Calculated properties

Compound & Space group & System & Method & Remark & Ionization potential (IP) [eV] & experiment \\
\hline
NaAlI$_4$ (sodium aluminum iodide) & Pnma & (010)-oriented surface, terminated by a half layer of I, with NaAlI$_2$ beneath, from the bulk band edges & r2SCAN+rVV10 & - & 6.85 & - \\
Ba3Sb2O & Pbam & (100) surface, ending in Ba over Sb, from the bulk band edges & HSE06 hybrid DFT & - & 2.64 & - \\
DyCuW$_2$O$_8$ (dysprosium copper tungsten oxide) & P$\bar{1}$ & (100)-oriented surface, terminated by a half layer of CuO$_2$, with O beneath, from the bulk band edges & HSE06 hybrid DFT & 4f levels left out & 6.65 & - \\
B$_2$SeS$_2$ & I4$_1$md & (110)-oriented surface, BS-terminated, with Se beneath, from the bulk band edges & HSE06 hybrid DFT & - & 6.02 & - \\
CaScO(AsO4) & C2/c & (100) surface, ending in O over O and CaScOAs, from the bulk band edges & HSE06 hybrid DFT & - & 7.53 & - \\
Sb$_2$Se$_3$ & C2/m & (201)-oriented surface, Se-terminated, with Se, Sb, Sb and Se beneath, from the bulk band edges & HSE06 hybrid DFT & - & 5.52 & Sb2Se3 (orthorhombic, Pbnm setting, Pnma): ionisation energy = 5.13 eV ((100) face, XPS valence band edge and secondary electron cut-off) \\
C$_{28}$H$_{28}$Cu$_2$I$_2$N$_6$S$_2$ & P$\bar{1}$ & (01$\bar{1}$)-oriented surface, terminated by 2 H (out of C$_2$H$_2$), with 2 C (out of C$_2$H$_2$) and C$_2$H$_2$ beneath, from the bulk band edges & HSE06 hybrid DFT & - & 5.08 & - \\
Ga$_3$AlSb$_4$ (gallium aluminum antimonide) & P$\bar{4}$3m & (110)-oriented surface, GaAlSb$_2$-terminated, with Ga$_2$Sb$_2$ beneath, from the bulk band edges & r2SCAN+rVV10 & - & 4.76 & - \\
TlCl$_2$ (thallium chloride) & I4$_1$/a & (112)-oriented surface, Cl-terminated, with 2 Cl beneath, from the bulk band edges & HSE06 hybrid DFT & - & 7.81 & - \\
Sr3MgPtO6 & R-3c & (01-12) surface, ending in O over Sr, from the bulk band edges & r2SCAN meta-GGA & - & 4.72 & - \\
tetragonal LaNbO$_4$ & - & (001)-oriented surface, terminated by 2 O, with LaNb beneath, from the bulk band edges & HSE06 hybrid DFT & - & 8.07 & - \\
MnHfO$_3$ (manganese hafnium oxide) & R$\bar{3}$ & (0001)-oriented surface, Mn-terminated, with 3 O beneath, from the bulk band edges & r2SCAN+U & - & 4.88 & - \\
Ba$_3$W$_2$O$_9$ (barium tungsten oxide) & R$\bar{3}$c & (10$\bar{1}$1)-oriented surface, terminated by O (out of BaO$_2$), with BaO (out of BaO$_2$) and O beneath, from the bulk band edges & HSE06 hybrid DFT & - & 7.27 & - \\
spinel CoCr2O4 & Fd-3m & (111) surface, ending in half a plane of Cr over Co, from the bulk band edges & r2SCAN+U & - & 4.43 & - \\
ReO$_2$F$_3$ & P2$_1$/c & (10$\bar{4}$)-oriented surface, terminated by O$_{0.5}$F$_{0.5}$ (out of ReO$_2$F$_2$), with Re$_{0.5}$O$_{0.5}$F$_{0.5}$ (out of ReO$_2$F$_2$), a half layer of F, a half layer of F, Re$_{0.5}$O$_{1.5}$F$_{1.5}$ (out of ReO$_2$F$_2$), ReO$_{1.5}$F$_{1.5}$ (out of ReO$_2$F$_2$) and F beneath, from the bulk band edges & r2SCAN+rVV10 & - & 9.51 & - \\
vendidaite (Al$_2$(SO$_4$)(OH)$_3$Cl·6H$_2$O) & - & (31$\bar{1}$)-oriented surface, terminated by H (out of O$_2$H$_3$), with 2 H, a half layer of O, H, O$_2$H$_2$ (out of O$_2$H$_3$) and OH beneath, from the bulk band edges & HSE06 hybrid DFT & - & 8.47 & - \\